## berndtite (SnS2) [#164]
HSEsol results
formation enthalpy: -0.46 eV per atom
observed: formation enthalpy -150 kJ/mol, or -0.53 eV/atom (298 K, thermochemical tables)

## B6P [#166]
r2SCAN+D4 results
unit cell dimension a: 5.965 Å
lattice parameter c: 11.793 Å
observed: a = 5.984, c = 11.85 Å (boron carbide type, 300 K, X-ray diffraction)